When SrCe5Ni3 (space group P21/m) is calculated with DFT (r2SCAN), the mean atomic volume is 24.6 Å3/atom. When TiGe2 (Fddd) is measured, the volume is 15.97 Å³/atom (diffraction). When C54 TiGe2 (space group Fddd) (no spin) is calculated with DFT (r2SCAN), the mean atomic volume is 15.8 Å3/atom. When Bi₂Ni₂O₅ (space group No. 14) is calculated with r2SCAN+U+rVV10, the mean atomic volume is 13.3 Å3/atom. We ran DFT (r2SCAN) on In₈C (space group No. 164) and found that its mean atomic volume is 26.2 Å3/atom. When Rb4Ti2NH2OF15 (space group P1) is calculated with DFT (r2SCAN), the mean atomic volume is 15.0 Å3/atom. When La₄SbO₄I (space group No. 12) is calculated with r2SCAN+D4, the mean atomic volume is 22.6 Å3/atom. We ran r2SCAN+U on CaMn2Fe14O24 (space group C2/m) and found that its mean atomic volume is 11.3 Å3/atom. We ran r2SCAN+rVV10 on BiNbSe₄ (space group No. 2) and found that its mean atomic volume is 26.9 Å3/atom. When ScMn₂GaGe (space group No. 107) is calculated with DFT (r2SCAN), the mean atomic volume is 16.9 Å3/atom. We ran r2SCAN+rVV10 on Au₂SnO₄ (space group No. 5) and found that its mean atomic volume is 13.1 Å3/atom. When InGaTe₂ (space group No. 140) is calculated with DFT (LDA), the mean atomic volume is 27.5 Å3/atom. When Cr₆Ga₂GeCN₂ (space group No. 63) is calculated with DFT (r2SCAN), the mean atomic volume is 11.6 Å3/atom. When CoPd₂ZrO₆ (space group No. 2) is calculated with r2SCAN+U, the mean atomic volume is 11.4 Å3/atom. When Mn4Ir3Ge (space group Pmmm) is calculated with DFT (r2SCAN), the mean atomic volume is 13.9 Å3/atom. When CaSc₂Ni (space group No. 26) is calculated with DFT (r2SCAN), the mean atomic volume is 25.0 Å3/atom. When Fe4Os (space group I4/mmm) is calculated with DFT (r2SCAN), the mean atomic volume is 12.2 Å3/atom. We ran DFT (r2SCAN) on BaCoTe₃ (space group No. 11) and found that its mean atomic volume is 31.5 Å3/atom. We ran r2SCAN+U on DyNiPtO₄ (space group No. 15) and found that its mean atomic volume is 11.4 Å3/atom. When NbFeSn4 (space group P4/nbm) is calculated with DFT (r2SCAN), the mean atomic volume is 21.1 Å3/atom. When Ag₂S₃O₆ (space group No. 15) is calculated with r2SCAN+rVV10, the mean atomic volume is 14.5 Å3/atom. We ran DFT (r2SCAN) on Ru₃Ge₂ (space group No. 213) and found that its mean atomic volume is 14.2 Å3/atom. When RuCuZn₂ (space group No. 225) is calculated with DFT (r2SCAN), the mean atomic volume is 12.9 Å3/atom. When MgPtTe (space group No. 216) is calculated with r2SCAN+rVV10, the mean atomic volume is 21.1 Å3/atom. We ran DFT (r2SCAN) on FeSi₃ (space group No. 15) and found that its mean atomic volume is 14.2 Å3/atom. We ran r2SCAN+rVV10 on Ru₃P₄ (space group No. 15) and found that its mean atomic volume is 14.6 Å3/atom. When MnFe6Ga6 (space group Immm) is calculated with DFT (r2SCAN), the mean atomic volume is 13.7 Å3/atom. We ran DFT-PBEsol on Co₂Ni₆Cu₂H₅ (space group No. 164) and found that its mean atomic volume is 7.7 Å3/atom. We ran DFT (r2SCAN) on La2NbO5 (space group I4/m) and found that its mean atomic volume is 15.6 Å3/atom. When In5Si2 (space group P4/mmm) is calculated with DFT (r2SCAN), the mean atomic volume is 28.1 Å3/atom. When Zr₃V₂CrAs₃ (space group No. 139) is calculated with DFT-PBEsol, the mean atomic volume is 16.1 Å3/atom. When FeGa3O6 (space group C2/c) is calculated with r2SCAN+rVV10, the mean atomic volume is 10.6 Å3/atom. When Li₂CaC₄ (space group No. 62) is calculated with DFT (r2SCAN), the mean atomic volume is 13.1 Å3/atom.